Simulation summary

r2SCAN meta-GGA predicts that orthorhombic Nb5Ir [No. 65] (at p = 8 GPa) has a N(E) within ~0.2 eV of EF of 0.538 states/eV per atom.
rSCAN gives TiCrIrZn [F-43m] (remark: doubtful: it includes the strain energy of another functional's geometry) a heat of formation of -0.51 eV atom⁻¹.
DFT (PBEsol) predicts that cubic AgCu7 [No. 225] has a N(E) within ~0.2 eV of EF of 0.320 states/eV per atom.
GW (G₀W₀@r²SCAN) gives triclinic SnC2N2Se2 [No. 2] a computed smallest valence-to-conduction band gap at the same k-point of 3.554 eV.
rVV10 gives triclinic C4H5NO4S [No. 2] a bulk elastic modulus of 14 GPa.
DFT (PBEsol) gives tetragonal K3RhO4 [No. 139] a magnetization M of 0.25 Bohr magnetons per atom.
HSE06 hybrid DFT predicts that monoclinic TaNbVO6 [No. 8] (120° spiral magnetic order) has a magnetization M of 0.00 Bohr magnetons per atom.
DFT-LDA gives tetragonal YMn2Sn2 [No. 139] (remark: not the ground state) a N(E) within ~0.2 eV of EF of 1.175 states/eV per atom, a spin polarization P close to the Fermi level of -26.65 % and a highest spin moment of any atom of 3.249 Bohr magnetons.
vdW-DF-cx gives Cs2MnF6 [P-3m1] (-1% biaxial strain in the (0001) plane) a magnetization M of 0.33 Bohr magnetons per atom.
HSE06 hybrid DFT gives cubic Rb2MgCdF6 [No. 225] (biaxially strained by +1% in the (001) plane) a V/N of 15.6 Å³/atom.
In experiments on PbFBr (P4/nmm), the volume is 22.10 Å³/atom (diffraction). r²SCAN+rVV10 predicts that orthorhombic PbFBr [No. 63] (initial space group Cmcm) has a V/N of 26.5 Å³/atom.
PET-OMAD-S (machine-learned potential) predicts that cubic BeTiIrGa [No. 216] has an elastic stiffness constant C11 of 177.4 GPa, an elastic stiffness constant C12 of 184.1 GPa and an elastic stiffness constant C44 of 86.83 GPa.
DFT (PBEsol) predicts that cubic Hf4BO3 [No. 221] has a computed band-gap energy of 0.00 eV.
DFT (PBEsol) gives TaW6Cu [P4/mmm] (remark: without LO-TO splitting) a highest-frequency Γ mode without LO–TO splitting of 215 cm^-1.
PBEsol+D3 gives tetragonal Ca6SnSiO2 [No. 123] a computed band-gap energy of 0.00 eV.
rMS-RPBEl predicts that CTe2 [P42/mnm] has a hole effective mass mh* harmonically averaged over directions of 0.503 m₀.
DFT-LDA gives trigonal Tl2LiMnH6 [No. 164] an elastic stiffness constant C13 of 14.95 GPa, an elastic stiffness constant C33 of 71.88 GPa, an elastic stiffness constant C44 of 8.57 GPa, a highest spin moment of any atom of 1.576 Bohr magnetons, a MAE (positive for easy axis) of -0.007 meV/atom and a uniaxial magnetocrystalline anisotropy constant Ku (positive for easy axis) of -0.110 MJ/m³.
r2SCAN meta-GGA predicts that hexagonal GdPd2In3 [No. 191] has a V/N of 21.4 Å³/atom.
HSE06 hybrid DFT predicts that cubic perovskite KMnCl3 (at p = 1 GPa) has a V/N of 24.9 Å³/atom.
DFT (PBEsol) gives tetragonal CrMnRh4Al2 [No. 123] (remark: without LO-TO splitting) a highest-frequency Γ mode without LO–TO splitting of 353 cm^-1.
Measurements on Co (phase not stated) find a saturation moment per atom of 1.72 μB (at absolute zero). MS0 gives dhcp Co [P63/mmc] a magnetization M of 1.78 Bohr magnetons per atom.
When SrCuF4 (I4/mcm) is measured, the volume is 14.16 Å³/atom (diffraction). PET-OMat-S (machine-learned potential) gives SrCuF4 [Cmcm] a V/N of 14.5 Å³/atom.
r2SCAN meta-GGA gives tetragonal HfTiIr2Co2Ga2 [No. 115] a heat of formation of -0.71 eV atom⁻¹.
WC gives ZnInAsSe [R3m] (+4.5% biaxial strain in the (0001) plane) (remark: doubtful: the gap is so narrow that the bands may be crossed or inverted) a computed smallest valence-to-conduction band gap at the same k-point of 0.085 eV.
r2SCAN meta-GGA gives cubic Cu4As6N12O [No. 217] (remark: doubtful: the average over energy may be far from the value at the Fermi level itself, and can even change the other way) a N(E) within ~0.4 eV of EF of 0.476 states/eV per atom and a spin polarization P close to the Fermi level of -63.53 %.
HSE06 hybrid DFT gives tetragonal LaCoAs [No. 109] (remark: doubtful: a missing or small moment may come from starting with too little spin, or none) a computed band-gap energy of 0.00 eV.
As measured, Ne (solid, Fm-3m) has a density of 1.434 g/cm³ (solid at melting point). r²SCAN+D3(BJ) gives hexagonal Ne [No. 194] (remark: doubtful) a crystallographic density Dx of 2.106 g/cm3, a mean distance to the closest neighbouring atom of 2.821 Å, a cell length a of 2.821 Å, a c-axis length of 4.618 Å and a mean Ne-site bond distance (CN = 12) of 2.823 Å.
MACE-MPA-0 (machine-learned potential) gives triclinic BaSrGa4O8 [No. 1] (remark: without LO-TO splitting) a highest-frequency Γ mode without LO–TO splitting of 728 cm^-1.
HSE06 hybrid DFT predicts that tetragonal Ba2CoKN [No. 123] has a lowest zone-center optical phonon frequency (negative if imaginary) of -49.19 cm^-1.
HSE06 hybrid DFT gives SnGe3Si6 [Imm2] a cell length a of 3.960 Å, a b-axis length of 3.960 Å, a c-axis length of 28.10 Å, a crystallographic density Dx of 3.807 g/cm3, a mean distance to the closest neighbouring atom of 2.407 Å and a shortest bond length from Ge to its first coordination sphere of 2.401 Å.
r2SCAN meta-GGA gives tetragonal AuSnSb [No. 93] a heat of formation of 0.04 eV atom⁻¹.
r2SCAN meta-GGA predicts that trigonal CuO [No. 156] has a N(E) within ~0.2 eV of EF of 1.159 states/eV per atom.